Q: What does GGA-PBE give for the La-Ni compound LaNi (space group Cmcm, No. 63)?
A: The a-axis length is 3.864 Å, the unit-cell parameter b is 10.930 Å and the unit cell dimension c is 4.369 Å.
In experiments on it, a = 3.907, b = 10.81, c = 4.396 Å (on the paper's own axes).

Q: What does r2SCAN0 give for Sr2Nb2O7 (space group Cmc21)?
A: The a-axis length is 3.937 Å, the unit-cell parameter b is 26.804 Å and the unit cell dimension c is 5.698 Å.
When it is measured, a = 3.933, b = 26.726, c = 5.683 Å (diffraction, on the paper's own axes).

Task: estimate the r²SCAN result for K2CuGa3Se6 (potassium copper gallium selenide) (space group C2/c, No. 15).
Answer: a-axis length 11.057 Å, unit-cell parameter b 11.091 Å, unit cell dimension c 20.827 Å and unit-cell angle β 97.60 deg

Task: estimate the HSE06 result for Ge1 S3 Sn1 (space group P21/c, No. 14).
Answer: a-axis length 7.928 Å, unit-cell parameter b 10.806 Å, unit cell dimension c 6.852 Å and unit-cell angle β 105.58 deg
Experimentally, it has b = 10.22, c = 6.873 Å (on the paper's own axes).

Q: What does HSEsol give for FeSi-type chromium monosilicide?
A: The a-axis length is 4.613 Å.
In the lab, it shows a = 4.629 Å (cubic B20, X-ray diffraction).

Q: What does LAK give for Ba2BiInS5 (barium bismuth indium sulfide) (space group Cmc21, No. 36)?
A: The a-axis length is 4.235 Å, the unit-cell parameter b is 18.791 Å and the unit cell dimension c is 13.059 Å.
In the lab, it shows a = 4.253, b = 18.252, c = 12.685 Å (293 K, diffraction, on the paper's own axes).

Q: What does BLYP give for scheelite lithium lutetium fluoride?
A: The a-axis length is 5.219 Å and the unit cell dimension c is 10.737 Å.
In the lab, it shows a = 5.126, c = 10.53 Å (scheelite, single crystal).

Task: estimate the r2SCAN0 result for Ba2SmInTe5 (barium samarium indium telluride) (space group Cmc21, No. 36).
Answer: a-axis length 4.578 Å, unit-cell parameter b 20.507 Å and unit cell dimension c 14.332 Å
When it is measured, a = 4.535, b = 20.151, c = 14.086 Å (153 K, diffraction, on the paper's own axes).

Q: What does r2SCAN-L give for Cs2AgF4 (cesium silver fluoride) (space group Cmce, No. 64)?
A: The a-axis length is 14.328 Å, the unit-cell parameter b is 6.462 Å and the unit cell dimension c is 6.461 Å.

Task: estimate the vdW-DF3-opt2 result for BaV2O5(SeO3) (space group Pnma).
Answer: a-axis length 13.864 Å, unit-cell parameter b 5.390 Å and unit cell dimension c 8.950 Å
In experiments on it, a = 13.929, b = 5.379, c = 8.985 Å (296 K, diffraction, on the paper's own axes).

Q: What does r²SCAN give for cubic hafnium(IV) nitride (space group I-43d, No. 220)?
A: The a-axis length is 6.696 Å.
When Hf3N4 (I-43d) is measured, a = 6.701 Å (powder X-ray diffraction).

Task: estimate the r²SCAN result for monoclinic gallium telluride (space group C2/m, No. 12).
Answer: a-axis length 18.209 Å, unit cell dimension c 10.810 Å and unit-cell angle β 107.36 deg
As measured, it has a = 17.404, b = 4.077, c = 10.456 Å (on the paper's own axes).

Task: estimate the revPBE result for c-zirconia.
Answer: a-axis length 5.140 Å
In the lab, it shows a = 5.065 Å (cubic).

Q: What does rev-vdW-DF2 give for AlVTe2O8 (space group P21/c)?
A: The a-axis length is 7.891 Å, the unit-cell parameter b is 4.836 Å, the unit cell dimension c is 17.625 Å and the unit-cell angle β is 113.18 deg.
In the lab, it shows a = 7.935 Å (298 K, X-ray diffraction, on the paper's own axes).

Q: What does PBE0 give for LiCuVO4 (space group Imma)?
A: The a-axis length is 5.616 Å, the unit-cell parameter b is 5.753 Å and the unit cell dimension c is 8.886 Å.
Measurements on it find a = 5.662, c = 8.758 Å (orthorhombic, Imma setting, diffraction, on the paper's own axes).

Task: estimate the revPBE+D3 result for C15 ScNi2.
Answer: a-axis length 6.790 Å
Experiment gives it a = 6.926 Å (C15 Cu2Mg type).

Task: estimate the OFR2 result for titanium trisulfide (space group P21/m, No. 11).
Answer: a-axis length 4.976 Å, unit-cell parameter b 3.387 Å, unit cell dimension c 8.893 Å and unit-cell angle β 97.52 deg
When it is measured, a = 4.948, b = 3.379, c = 8.748 Å (single crystal, single-crystal X-ray diffraction, on the paper's own axes).

Task: estimate the r2SCAN0 result for Rb2CuCl4 (space group Cmce).
Answer: a-axis length 15.626 Å, unit-cell parameter b 7.162 Å and unit cell dimension c 7.162 Å
When Rb2CuCl4 (Cmce) is measured, a = 15.54 Å (295 K, neutron powder diffraction, on the paper's own axes).

Task: estimate the revPBE+D3 result for calcium tantalum oxynitride (space group Pmc21, No. 26).
Answer: a-axis length 7.792 Å, unit-cell parameter b 5.551 Å and unit cell dimension c 5.662 Å

Q: What does LAK give for the Y-Ag compound YAg (space group Pm-3m, No. 221)?
A: The a-axis length is 3.709 Å.
In experiments on it, a = 3.619 Å (300 K).

Q: What does vdW-DF3-opt2 give for hcp titanium?
A: The a-axis length is 2.909 Å and the unit cell dimension c is 4.605 Å.
In experiments on it, a = 2.95, c = 4.65 Å (α (hcp)).

Q: What does PBE+D3 give for L12 ScRh3?
A: The a-axis length is 3.880 Å.
In experiments on ScRh3 (Pm-3m), a = 3.909 Å (diffraction).

Q: What does PBE+D3 give for cobalt triantimonide skutterudite?
A: The a-axis length is 9.002 Å.
In experiments on it, a = 9.039 Å (skutterudite, 298 K).

Task: estimate the GGA-PBEsol result for L12 YbIn3.
Answer: a-axis length 4.557 Å
In the lab, YbIn3 (Pm-3m) shows a = 4.616 Å (diffraction).